According to MS2, SiGe (space group R-3m) has a computed E_gap of 0.77 eV. Experimentally, Si0.5Ge0.5 (alloy, amorphous) has an optical gap of 1.45 eV (film, hydrogenated a-Si,Ge:H, about 50 at.% Ge, glow discharge, Tauc plot).
According to GW (G0W0@LDA), cubic PTO has a computed E_gap of 2.81 eV.
At the RPBE level, a sheet of WMoSe3Te (-0.75% uniaxial strain in its plane, at right angles to a shortest lattice vector) shows a computed E_gap of 1.31 eV.
At the PBE level, ScGaAl₂N₄ (space group P3m1, No. 156) (under biaxial strain of -1.5% in the (0001) plane) shows a computed E_gap of 2.80 eV.
At the rev-vdW-DF2 level, InFePI (space group P4mm, No. 99) shows a computed E_gap of 0.00 eV.
At the GLLB-SC level, SnSi₂Ge₃ (space group C222, No. 21) (under biaxial strain of +1% in the (001) plane) shows a computed E_gap of 0.61 eV.
At the HSE06@PBE level, K₃Br₂I (space group P-6m2, No. 187) (lattice fixed to that of Tl₃Br₂I) shows a computed E_gap of 4.49 eV.
At the SCAN level, MgCdTe2 (space group R3m) shows a computed E_gap of 1.60 eV.
At the RPBE+D3 level, MgCu₄Sn (space group F-43m, No. 216) (at 8 GPa) shows a computed E_gap of 0.00 eV.
According to PBEsol, zirconium silicate (ZrSiO₄) (space group F-43m, No. 216) (lattice fixed to that of GeSiO₄) (remark: doubtful) has a computed E_gap of 5.16 eV. As measured, unstrained ZrSiO4 (amorphous) has a band gap of 6.0 eV.
According to PBE+D3(BJ), WMoSe₄ (space group P-6m2, No. 187) (under biaxial strain of +1% in the (0001) plane) has a computed E_gap of 0.77 eV. In the lab, Mo0.5W0.5Se2 (monolayer, P63/mmc) shows an optical gap of 1.63 eV (monolayer, 12 K, photoluminescence).
According to PBE+D3(BJ), Al₂AsPO₈ (space group P222, No. 16) has a computed E_gap of 3.49 eV.
At the PBEsol level, magnesium antimonide (Mg₃Sb₂) (space group P-3m1, No. 164) (under biaxial strain of -1.5% in the (0001) plane) shows a computed E_gap of 0.25 eV. In the lab, unstrained Mg3Sb2 (P-3m1) shows a band gap of 0.82 eV (0 K).
According to rVV10, merenskyite (palladium ditelluride) (at 1.5 GPa) has a computed E_gap of 0.00 eV. Experimentally, PdTe2 (C6, P-3m1) at ambient pressure has a band gap of 0 eV (a metal, no gap).
At the PBE0@PBE level, aluminum tantalate (AlTaO₄) (space group C2/m, No. 12) (under biaxial strain of -2.4% in the (001) plane) shows a computed E_gap of 6.73 eV.
According to PBEsol, stishovite (SiO2) (space group P42/mnm) (+4.5% uniaxial strain along [110]) has a computed E_gap of 4.90 eV. Experimentally, unstrained SiO2 (P42/mnm) has an optical gap of 8.75 eV (single crystal, 290 K, optical absorption threshold).